Calculated properties

AlLaSeS [Pm] | HISS | theoretical E$_{gap}$: 0.93 eV
A15 GaV$_3$ | HSE | theoretical E$_{gap}$: 0.00 eV [experimental value: band gap 0 eV (a metal, no gap)]
TaTl$_3$Te$_4$ [I$\bar{4}$3m] | SOGGA11 | theoretical E$_{gap}$: 2.23 eV
Pt$_3$Rh [I4/mmm] | HSE | theoretical E$_{gap}$: 0.00 eV
ordered BaZn$_2$Al$_{0.5}$Ga$_{0.5}$Ge [Amm2] | r2SCAN+rVV10 | theoretical E$_{gap}$: 0.00 eV
Cu$_2$O [Cmcm] | HSE | theoretical E$_{gap}$: 2.00 eV [experimental value: Cu2O (Pn-3m): band gap 2.2 eV (direct)]
ordered VS$_{0.5}$Se$_{0.5}$Te [P3m1] | LDA | theoretical E$_{gap}$: 0.00 eV
ZnIr$_2$V [P4/mmm] | vdW-DF-cx | theoretical E$_{gap}$: 0.00 eV
MgPb$_2$SSe$_2$ [Imm2], -0.75% axial strain in the [100] direction | M11 | theoretical E$_{gap}$: 5.18 eV
B$_2$NP [I$\bar{4}$2d], under biaxial strain of -1.2% in the (001) plane | HSE | theoretical E$_{gap}$: 3.31 eV
BaSiF$_6$ [Fm$\bar{3}$m], under biaxial strain of +1.5% in the (001) plane | HISS | theoretical E$_{gap}$: 9.99 eV
Ba3SrNb2O9 [P-3m1], -4.5% biaxial strain in the (10-10) plane, other dimensions held | SCAN0 | theoretical E$_{gap}$: 5.60 eV